First-principles data

Formula; Symmetry; System; Functional; Remark; Result; measured
tetragonal Ba2ScNbO6; P4/mmm; biaxially strained by -2% in the (001) plane; GGA-PBEsol; -; volume per atom 13.5 A^3/atom; -
trigonal CdBe5S3Te3; P3m1; -; LDA; -; E_form -0.56 eV atom⁻¹; -
rutile GeO2; P42/mnm; +4.5% shear strain between [100] and [001]; PET-MAD-S 1.6 (machine-learned potential); -; lowest zone-center optical phonon frequency (negative if imaginary) 164.3 1/cm; -
tetragonal Li4OI2; I4/mmm; -; HSE06@PBE; -; calculated smallest valence-to-conduction band gap at the same k-point 5.744 eV; -
Ge2N2O; Cmc21; +3% biaxial strain in the (001) plane; LDA; -; "strain energy 14.61 meV per atom; ⟨σ∥⟩ (tension positive) 5.980 GPa"; -
orthorhombic In4Al2As3Sb3; Amm2; pressurized to 3 GPa; r²SCAN; -; "a-axis length 16.41 Å; b-axis lattice constant 5.502 Å; unit cell dimension c 6.244 Å; crystallographic density Dx 6.501 g/cm3; ⟨dNN⟩ 2.684 Å; average nearest-neighbor distance at the 5-coordinate Al site 2.735 Å"; -
TaVS5; I4mm; -; r²SCAN; doubtful: it includes the strain energy of another functional's geometry; E_form -0.53 eV atom⁻¹; -
trigonal Hf2ZrO6; P-3m1; -; PW91; -; electron effective mass m* 1.03 m0; -
trigonal MnFe2Ni9; P-3m1; biaxially strained by +0.75% in the (0001) plane; GGA-PBEsol; -; calculated electronic band gap 0.00 eV; -
2H-Si0.5Ge0.5; -; +1.2% [11-20] uniaxial strain; LDA; -; lowest zone-center optical phonon frequency (negative if imaginary) 71.43 1/cm; -
orthorhombic NiAuGe2; Pmn2_1; -; GGA-PBE; doubtful; volume per atom 17.3 A^3/atom; -
tetragonal ScTaO4; I-4m2; keeping the YTaO4 lattice; GGA-PBE; -; "⟨dNN⟩ 2.056 Å; average nearest-neighbor distance at the 4-coordinate Sc site 2.144 Å"; -
BaSnP2O8; C2/m; -; GGA-PBE; -; electron effective mass m* 0.70 m0; -
defect chalcopyrite ZnGa2Se4; I-4; -; GGA-PBEsol; -; volume per atom 23.5 A^3/atom; -
monoclinic CdSb4; P2_1/c; -; PET-MAD-S 1.6 (machine-learned potential); -; E_form 0.02 eV atom⁻¹; -
IrMoO5; Amm2; +0.8% biaxial strain in the (001) plane; GGA-PBEsol; -; volume per atom 13.1 A^3/atom; -
Ag3Cd; P63/mmc; +2% uniaxial strain along [11-20]; PET-OMat-S (machine-learned potential); -; "strain energy 1.098 meV per atom; uniaxial stress (+ tensile, − compressive) 0.865 GPa"; -
monoclinic Cd2InGaAl2O8; Pm; -; GGA-PBE; -; "a-axis length 5.678 Å; b-axis lattice constant 3.277 Å; unit cell dimension c 9.266 Å; crystallographic density Dx 5.810 g/cm3; ⟨dNN⟩ 1.987 Å; cell angle beta (conventional cell) 101.4 deg"; -
GeSi5C5Sn; P3m1; -1% biaxial strain in the (0001) plane; GFN1-xTB (tight binding); -; volume per atom 12.9 A^3/atom; -
trigonal Mg4As2O9; P-3c1; biaxially strained by -3.6% in the (0001) plane; GGA-PBE; -; volume per atom 9.6 A^3/atom; -
Al4HfZrC5; R3m; at 1.5 GPa; LDA; -; volume per atom 11.5 A^3/atom; -
LiB; P63/mmc; +6.75% shear strain between [0001] and [1-100]; PET-OMat-S (machine-learned potential); -; "strain energy 1.096 meV per atom; shearing stress 0.445 GPa"; -
tetragonal TaVO5; I4mm; -; vdW-DF-cx; doubtful: it includes the strain energy of another functional's geometry; E_form -2.44 eV atom⁻¹; -
tetragonal AlBN2; P-4m2; -; GGA-PBEsol; doubtful; direction-averaged hole mass mh (harmonic mean) 0.711 m0; -
YCuF2Cl2; P4mm; -; GGA-PBE; -; electron effective mass m* 0.43 m0; -
zinc-blende CdTe; F-43m; on the lattice of HgTe; GGA-PBEsol; -; "⟨dNN⟩ 2.827 Å; average nearest-neighbor distance at the 4-coordinate Cd site 2.827 Å"; -
orthorhombic ordered W0.5Mo0.5O3; Amm2; +3% [010] uniaxial strain; GW (G₀W₀@PBE); -; calculated electronic band gap 2.84 eV; -
monoclinic Bi2RuFeO6; C2/m; pressurized to 4.5 GPa; AM05; -; "average DOS within approximately ±0.2 eV of the Fermi level 0.644 states/eV per atom; spin polarization around the Fermi energy -27.67 %; largest on-site spin moment 2.810 μB"; -
orthorhombic ordered Mg0.5Zn0.5F2; Cmmm; +0.8% [010] uniaxial strain; GGA-PBE; -; volume per atom 12.0 A^3/atom; -
rhombohedral Mo6PbS8; R-3; biaxially strained by -1.2% in the (0001) plane; PET-OMat-S (machine-learned potential); -; volume per atom 18.9 A^3/atom; unstrained Mo6PbS8 (R-3): volume = 18.63 Å³/atom (diffraction)
Y3ScO6; R3; +1% biaxial strain in the (10-10) plane; r²SCAN; doubtful; direction-averaged hole mass mh (harmonic mean) 2.391 m0; -
orthorhombic CdZn4SSe4; Imm2; -; GGA-PBEsol; -; E_form -0.62 eV atom⁻¹; -